## RbNa2Bi [Pmmn], interstitial F
the study of a defect (r2SCAN+rVV10, against HSE06's band edges, with one trapped carrier's self-interaction removed) results
defect formation energy (DFE) with E_F at the center of the band gap, under defect-favoring growth conditions: 0.81 eV
interstitial E_f at E_F = E_g/2 (elemental chemical potential): -4.63 eV

## Cu3Au-type Zr3In
r2SCAN results
formation enthalpy: -0.30 eV atom⁻¹

## Y2Cu2Zn [Immm]
r2SCAN results
atomic volume: 19.5 Å³ per atom

## ZrMnFe [Cmcm]
r2SCAN results
magnetic moment per atom: 1.32 Bohr magnetons per atom

## Ba4InSbO8 [Cmmm]
HSE06 results
computed direct band gap: 4.30 eV

## ThFe2Ge2 [I4/mmm]
r2SCAN results
formation enthalpy: -0.42 eV atom⁻¹

## NaGdO2 [I41/amd]
r2SCAN+U ΔSCF, scaled to measurement results
estimated lowest 4f→5d absorption energy of Ce³⁺: 3.00 eV

## BiScSe3 [P21/m]
HSE06 results
formation enthalpy: -1.15 eV atom⁻¹

## Pr3HoO6 [R-3], Ca dopant on a Pr site
derived from HSE06, and from the study of a defect (r2SCAN, against HSE06's band edges, with one trapped carrier's self-interaction removed) results
remark: 4f levels left out
ΔE between dopant acceptor level E_A and nearest band edge: 0.87 eV

## Sm2Pd4Ga3 [Cmce]
r2SCAN results
formation enthalpy: -0.87 eV atom⁻¹

## BiSc6S3 [P21/m]
r2SCAN results
theoretical density: 4.56 g cm⁻³
energy above the lowest-energy combination of other phases: 83 meV/atom
cohesive energy per atom: 4.92 eV atom⁻¹
DOS at the Fermi level: 0.60 per eV per atom

## Hf3NiN [Cmcm]
r2SCAN results
K_0: 184 GPa

## PtSnTe [Pca21]
r2SCAN results
K_0: 106 GPa

## La3AgSnS7 [P63], (10-10) surface
r2SCAN results
remark: on (10−10), next to La and S
DFT-r2SCAN reaction barrier for H2 dissociation from the adsorbed molecular precursor: 1.22 eV
E_a(H2(g) dissociative adsorption, r2SCAN): 1.074 eV
transition-state (TS) energy for H2 splitting at the r2SCAN level: 1.07 eV

## K2CuSb [Cmcm]
r2SCAN+rVV10 results
formation enthalpy: -0.39 eV atom⁻¹

## Ta6Ga5 [P63/mmc]
r2SCAN results
theoretical density: 12.81 g cm⁻³
energy above the lowest-energy combination of other phases: 82 meV/atom
cohesive energy per atom: 5.89 eV atom⁻¹
DOS at the Fermi level: 0.46 per eV per atom

## Ba3Bi2RuO9 [P-1]
r2SCAN+rVV10 results
maximum magnetic moment on an individual atom: 1.61 Bohr magnetons
magnetic polarization J: 0.00 T
energy change from FM to the most stable non-FM ordering: -13 meV per magnetic atom

## NaAlSi2O6 jadeite
r2SCAN+rVV10 results
atomic volume: 10.0 Å³ per atom
measured: volume = 10.02 Å³/atom (2 K, diffraction)

## SrZn2O3 [Cmc21]
HSE06 results
computed energy band gap: 3.31 eV

## BeTe [P4/nmm]
r2SCAN+rVV10 results
G: 16 GPa
Young's modulus E: 40 GPa

## YMgCo2Ni2 [Imm2]
r2SCAN results
magnetic moment per atom: 0.56 Bohr magnetons per atom

## CeHf7O16 [P-1], neutral vacant Ce site
r2SCAN results
change in total supercell magnetisation on introducing a vacancy: 0.00 Bohr magnetons

## Sc3Cu4Si4 [Immm], (114) surface plane
r2SCAN results
specific surface energy: 1.72 J/m^2

## SiTe [Pnma]
r2SCAN+D4 results
magnetic moment per atom: 0.00 Bohr magnetons per atom

## CaLaMnNbO6 [Pc]
r2SCAN results
maximum magnetic moment on an individual atom: 4.11 Bohr magnetons
magnetic polarization J: 0.00 T
energy change from FM to the most stable non-FM ordering: -12 meV per magnetic atom

## Ba3H5I [P-6m2]
r2SCAN+rVV10 results
formation enthalpy: -0.93 eV atom⁻¹

## TaW7 [Im-3m], interstitial F
r2SCAN results
binding energy (BE) of one additional F atom: -2.24 eV
ΔV_rel(F_i): 12.0 Å^3
total magnetic moment of the cell with one extra F atom relative to the pristine cell: 0.00 Bohr magnetons

## CdAlSbTe [Pmm2], spin-paired calculation
r2SCAN+rVV10 results
theoretical density: 5.09 g cm⁻³
cohesive energy per atom: 2.96 eV atom⁻¹

## ZrRuSb [F-43m], (100) surface
PBEsol results
electron work function: 3.78 eV

## Cd24Zn7CrO32 [Cm]
r2SCAN results
formation enthalpy: -1.31 eV atom⁻¹

## Cd2BeTe3 [Cmc21]
G0W0 with spin-orbit coupling results
computed energy band gap: 2.35 eV

## ScHf2N3 [P63mc]
r2SCAN results
theoretical density: 10.69 g cm⁻³
energy above the lowest-energy combination of other phases: 2 meV/atom
cohesive energy per atom: 7.27 eV atom⁻¹
DOS at the Fermi level: 0.14 per eV per atom